First-principles data

Task: estimate the r2SCAN meta-GGA result for Mg₄HgCdS₂Te₃Se in Cm (2/2 superlattice).
Answer: energy of formation -0.99 eV per atom

Q: What does SCAN give for Ti₃Sb in Cmcm?
A: The reflectance at 589 nm is 54.35 %, the refractive index at 589 nm is 2.930, the extinction coefficient at 589 nm is 3.198, the refractive index at 193 nm is 1.614 and the extinction coefficient at 193 nm is 2.417.

Q: What does HSE06 hybrid DFT give for Cd₃Mg₃S₂Te₄ in Cm?
A: The energy of formation is -0.91 eV per atom.

Q: What does r2SCAN+D3(BJ) give for a free-standing 2D crystal of VSe₂H (180°-twisted bilayer, Se-on-H stacking)?
A: The ionization potential is 5.72 eV.

Q: What does DFT (PBEsol) give for rock-salt magnesium selenide in Fm-3m?
A: The mean electron mass is 0.28 electron masses.

Task: estimate the DFT (PBEsol) result for Mn₆O in P-31m.
Answer: volume 9.8 Å³ per atom

Task: estimate the LDA+U result for GaVO4 in I-4.
Answer: mean electron mass 2.73 electron masses

Q: What does r2SCAN meta-GGA give for CsRbCaMgSb2 in Pm (2 + 2 superlattice)?
A: The bulk modulus is 20 GPa.

Task: estimate the r2SCAN meta-GGA result for silver indium selenide in R-3m.
Answer: volume 22.6 Å³ per atom
Experimentally, AgInSe2 (I-42d) has a volume of 27.00 Å³/atom (diffraction).

Q: What does DFT (PBEsol) give for PtNiTi₄ in P4/mmm (1/1 superlattice)?
A: The volume is 14.9 Å³ per atom.

Q: What does rev-vdW-DF2 give for TlRbF₂ in Pmmn (2/2 superlattice) (remark: doubtful)?
A: The mean electron mass is 0.57 electron masses.

Q: What does PET-MAD-S 1.6 (machine-learned potential) give for AlGaN2 in R3m (1 + 1 superlattice)?
A: The shear modulus (Hill average) is 121.6 GPa, the Young's modulus (Hill average) is 302.3 GPa, the Poisson's ratio (Hill average) is 0.243, the Vickers hardness (empirical estimate) is 18.36 GPa, the longitudinal speed of sound in a polycrystal is 8.687 km/s and the transverse speed of sound in a polycrystal is 5.062 km/s.

Q: What does AM05 give for ordered Zn₀.₅Cd₀.₅SbP in Pm (1/1 superlattice)?
A: The volume is 21.2 Å³ per atom.

Task: estimate the HISS result for ordered Y₂Al₀.₅Ga₀.₅Sn₂ in Pmmm (1/1 superlattice).
Answer: density of states within about 0.4 eV of the Fermi level 0.361 states/eV per atom

Task: estimate the DFT (PBEsol) result for RuKO₃ in Pm-3m.
Answer: energy of formation -1.28 eV per atom

Q: What does PBEsol+D3(BJ) give for CuHg2BSe2S2 in C2 (1 + 1 superlattice)?
A: The energy of formation is -0.24 eV per atom.